Computed values

When SnZnNa₂O₄ [#12] is calculated with DFT (PBEsol), the energy of formation is -1.69 eV/atom.
We ran DFT (PBE) on AuZnGe₂ [#31] and found that its density of states within about 0.2 eV of the Fermi level is 0.405 states/eV per atom.
When the Fe_Mn defect in wolframite-type manganese molybdate [#13] (1 in 4) is calculated with r2SCAN meta-GGA (remark: not the ground state), the net spin moment of the cell is 19 μB and the largest spin moment on one atom is 4.279 μB.
We ran PBE0@PBE on ordered Sn₀.₅Ge₀.₅O₂ (100) [#113] (9.2 Å film) and found that its calculated smallest direct gap is 4.020 eV.
When a sheet of GeSSe [P3m1] (4 layers) is calculated with SCAN (remark: doubtful: the smearing may have much effect on the result), the electron affinity is 5.58 eV.
When the (11-20) surface of GaAlP2 [P3m1] (7.7 Å film) is calculated with HSE06@PBE, the electron affinity is 3.48 eV.
When a sheet of HfSTe [P3m1] (3 layers) is calculated with vdW-DF-C09 (remark: doubtful), the work function is 4.85 eV.
We ran DFT-LDA on Sn₆WMo₂ [#21] and found that its energy of formation is 0.20 eV/atom.
We ran DFT-LDA on trirutile lithium hexafluorotitanate (001) (4.5 Å film) and found that its surface energy is 0.52 J/m2.
We ran HSE06@PBE on rock-salt cesium fluoride (110) (10.5 Å film) and found that its ionization energy is 6.81 eV.
We ran r2SCAN meta-GGA on V2AlC MAX phase [P63/mmc] and found that its density of states within about 0.4 eV of the Fermi level is 0.539 states/eV per atom.
When In3PAs2 [Imm2] is calculated with DFT (PBEsol), the volume is 27.1 Å³/atom.
When VTa₂C₃ (010) [#71] (8.7 Å film) is calculated with SevenNet-0 (machine-learned potential), the surface energy is 1.48 J/m2.
When the Zr_Sc defect in AlSc₂YN₄ [#12] (under +1% of biaxial strain in the (100) plane ({0001} on the underlying hexagonal axes), 12.5% Zr) is calculated with DFT (PBE), the lattice constant a is 10.59 Å, the lattice constant b is 3.231 Å, the lattice constant c is 5.647 Å, the mean distance from the doped site to its 6 nearest neighbours is 2.259 Å and the change in volume per atom is 0.117 %.
Experiment gives InBO3 (R-3c) a band gap of 5.4 eV (powder). We ran HSE06@PBE on calcite-type InBO3 [R-3c] and found that its calculated widest gap near the Fermi level is 4.625 eV and its calculated gap between filled and empty levels is 4.625 eV.
In the lab, LiO (P63/mmc) shows a volume of 8.47 Å³/atom (diffraction). We ran PET-OMAD-S (machine-learned potential) on hexagonal LiO [P63/mmc] and found that its volume is 8.0 Å³/atom.